{"formula": "Ca7Mg4PtO12", "sg": "P3m1", "xc": "PBE0", "E_f [eV atom⁻¹]": -2.60}
{"formula": "Na₂ZnSe₂", "sg": "Ibam, No. 72", "xc": "r2SCAN+rVV10", "E_f [eV atom⁻¹]": -1.10}
{"formula": "erbium selenite", "sg": "P-1, No. 2", "xc": "r2SCAN", "E_f [eV atom⁻¹]": -2.05}
{"formula": "Ca₇FeNb₈F₄₈", "sg": "P-1, No. 2", "xc": "r2SCAN", "E_f [eV atom⁻¹]": -3.53}
{"formula": "PtGa", "sg": "P4/mmm", "xc": "r2SCAN", "E_f [eV atom⁻¹]": -0.49, "experiment": "PtGa (P213): formation enthalpy = -114.6 kJ/mol (298 K, direct synthesis calorimetry)"}
{"formula": "SrScPt", "sg": "P4/nmm, No. 129", "xc": "r2SCAN", "E_f [eV atom⁻¹]": -0.89}
{"formula": "Sc₂BC₂", "sg": "I4/mmm, No. 139", "xc": "r2SCAN+rVV10", "E_f [eV atom⁻¹]": -0.72}
{"formula": "CsDyO2", "sg": "P63/mmc", "xc": "r2SCAN", "E_f [eV atom⁻¹]": -2.91}